First-principles data

1. C4 Hf1 Nb3 [Pm-3m]: r²SCAN formation energy per atom -0.75 eV/atom
2. MnP-type CrP: GGA-PBEsol formation energy per atom -0.66 eV/atom; vs experiment: formation enthalpy = -124.2 kJ/mol, or -0.6434 eV/atom (298.15 K, chemical vapour transport equilibria)
3. ordered Mg0.5Cd0.5S [Pmn21]: r2SCAN+rVV10 formation energy per atom -1.21 eV/atom
4. Ba2CaRh [C2/m]: r2SCAN+rVV10 formation energy per atom -0.18 eV/atom
5. Mg1 O4 Se1 [P2/c], no spin: r2SCAN+rVV10 formation energy per atom -1.45 eV/atom; vs experiment: Mg1 O4 Se1 (phase not stated): formation enthalpy = -968.51 kJ/mol (298 K)
6. ordered AgIn0.5Ga0.5Se2 [I-4]: r2SCAN+rVV10 formation energy per atom -0.51 eV/atom
7. Co3 Ga2 Nb2 [R3m]: GGA-PBEsol formation energy per atom -0.35 eV/atom
8. N2 Si1 Ti3 [P63/mmc]: r²SCAN formation energy per atom -1.52 eV/atom
9. B6 Nb2 Sc1 [P6/mmm]: r²SCAN formation energy per atom -0.88 eV/atom
10. As2 B1 K3 [C2/c]: r²SCAN formation energy per atom -0.51 eV/atom
11. Ag1 Al1 Te2 [I-42d]: r2SCAN+rVV10 formation energy per atom -0.40 eV/atom
12. I4 Nb1 [Cmc21]: r2SCAN+rVV10 formation energy per atom -0.57 eV/atom; vs experiment: formation enthalpy = -260 kJ/mol, or -0.539 eV/atom
13. Cu1 Na3 O2 [P42/mnm]: r²SCAN formation energy per atom -1.26 eV/atom
14. Cu5 In1 [P-62m]: r²SCAN formation energy per atom 0.01 eV/atom
15. Cd1 Cu2 In2 Se5 [Cm]: HSE formation energy per atom -0.61 eV/atom
16. B4 Mo1 Sc1 [P6/mmm]: r²SCAN formation energy per atom -0.70 eV/atom
17. Bi1 O4 Zr1 [P-1]: r2SCAN+rVV10 formation energy per atom -2.44 eV/atom
18. Ge1 In1 Se3 [P-31m]: HSE formation energy per atom -0.49 eV/atom
19. defect chalcopyrite HgGa2Se4 [I-4]: r2SCANh formation energy per atom -0.64 eV/atom
20. F12 Hg4 K3 [Im-3]: r2SCAN+rVV10 formation energy per atom -2.02 eV/atom
21. Ag2 Ge1 Se1 Te2 [Cmc21]: r²SCAN formation energy per atom -0.12 eV/atom
22. Ag3 Bi1 Te3 [R-3]: r²SCAN formation energy per atom -0.13 eV/atom
23. C3 Hf4 N1 [C2/m]: r²SCAN formation energy per atom -1.35 eV/atom
24. La2ZnTi3O10 [I-4m2]: HSE formation energy per atom -3.15 eV/atom
25. B4 Gd1 Rh4 [P42/nmc]: r²SCAN formation energy per atom -0.62 eV/atom
26. O8 Sb3 Ta1 [P-1]: r²SCAN formation energy per atom -1.96 eV/atom
27. Ga2 Nb3 [P4/mbm]: r²SCAN formation energy per atom -0.45 eV/atom
28. lanarkite-type Pb2MoO5: r²SCAN formation energy per atom -1.80 eV/atom; vs experiment: formation enthalpy = -1274 kJ/mol (298.15 K, solution calorimetry)
29. ZnIn2Se4 [I-4]: HSE formation energy per atom -0.73 eV/atom
30. Ca2 Hg1 O3 [R-3m]: HSE formation energy per atom -2.17 eV/atom
31. Cu11 O24 Y6 [P-1]: r2SCAN+U formation energy per atom -1.89 eV/atom
32. BaLa2O4 [Cmce]: HSE formation energy per atom -3.05 eV/atom